Pd₅Au in No. 12 by EAM (force field) -> volume per atom 15 Å³/atom
Ba2RhAu in R3m by r2SCAN meta-GGA (remark: doubtful) -> volume per atom 39 Å³/atom
Co₆CuAg in No. 25, P = 10 GPa by EAM (force field) -> volume per atom 11 Å³/atom
HgGe₃C₂ in No. 156 by r2SCAN meta-GGA -> volume per atom 17 Å³/atom
Ag₂CdGeTe₄ in No. 121, [100] axis strained uniaxially by -4.5% by DFT (PBEsol) -> volume per atom 31 Å³/atom
ordered Mg₀.₅Cd₀.₅O in No. 129 by DFT-LDA -> volume per atom 11 Å³/atom
Fe2TeSeS2 in Pm, +3% biaxial strain in the (100) plane by DFT (PBEsol) -> volume per atom 17 Å³/atom
Y₃GaO₆ in No. 36, P = 5 GPa by r2SCAN meta-GGA -> volume per atom 13 Å³/atom
ZrPdHg₂ in No. 123 by AM05 -> volume per atom 19 Å³/atom
ordered Mg₀.₅Cd₀.₅TlF₃ in No. 123, P = 3 GPa by MS0 -> volume per atom 15 Å³/atom
HfTiS3Se in Pm, +1.5% biaxial strain in the (100) plane by r²SCAN+D3(BJ) -> volume per atom 22 Å³/atom
PbRuO₃ in No. 11, P = 6 GPa by MACE-MPA-0+D3(BJ) (machine-learned potential) -> volume per atom 13 Å³/atom
Ba3CaTe2Se2 in Cmmm by HSE06 hybrid DFT -> volume per atom 38 Å³/atom
PbTi₂SnO₆ in No. 38 by HSE06 hybrid DFT -> volume per atom 14 Å³/atom
C₁₀H₈N₂ in No. 14, [001] axis strained uniaxially by +2% by HSE06+D3 -> volume per atom 11 Å³/atom [lab value: unstrained C10H8N2 (P21/c): volume 10.67 Å³/atom (100 K, diffraction)]
Ca2Rh3Zn in R-3m, +1% uniaxial strain along [0001] by SOGGA -> volume per atom 17 Å³/atom